{"compound": "Mn₂ErSi₂", "space_group": "I4/mmm", "method": "r²SCAN, Reuss's bound at 300 K", "r2SCAN Reuss-averaged bulk modulus at 300 K [GPa]": 126.9}
{"compound": "Th2S3-type Ti₂O₃", "method": "r²SCAN, Reuss's bound at 300 K", "r2SCAN Reuss-averaged bulk modulus at 300 K [GPa]": 246.0, "experiment": "bulk modulus 296 GPa (powder, synchrotron X-ray diffraction in a diamond anvil cell)"}
{"compound": "Nb₃Te₄", "space_group": "P6₃/m", "method": "r²SCAN, Reuss's bound at 300 K", "r2SCAN Reuss-averaged bulk modulus at 300 K [GPa]": 56.8, "experiment": "bulk modulus 70 GPa (synchrotron powder X-ray diffraction in a diamond anvil cell)"}
{"compound": "rutile GeO2", "space_group": "P42/mnm", "method": "r²SCAN, Reuss's bound at 300 K", "r2SCAN Reuss-averaged bulk modulus at 300 K [GPa]": 231.9, "experiment": "bulk modulus 265 GPa (rutile)"}
{"compound": "face-centered cubic Co", "method": "r²SCAN, Reuss's bound at 300 K", "r2SCAN Reuss-averaged bulk modulus at 300 K [GPa]": 200.9, "experiment": "bulk modulus 182 GPa (300 K)"}
{"compound": "MnP-type NiSi", "method": "r²SCAN, Reuss's bound at 300 K", "r2SCAN Reuss-averaged bulk modulus at 300 K [GPa]": 171.0, "experiment": "bulk modulus 165 GPa (powder, 300 K, synchrotron X-ray diffraction in a diamond anvil cell)"}
{"compound": "YGd₃O₆", "space_group": "R-3", "method": "r²SCAN, Reuss's bound at 300 K", "r2SCAN Reuss-averaged bulk modulus at 300 K [GPa]": 138.1}
{"compound": "Mn2Fe3Al4", "space_group": "P-3m1", "method": "r²SCAN, Reuss's bound at 300 K", "r2SCAN Reuss-averaged bulk modulus at 300 K [GPa]": 114.6}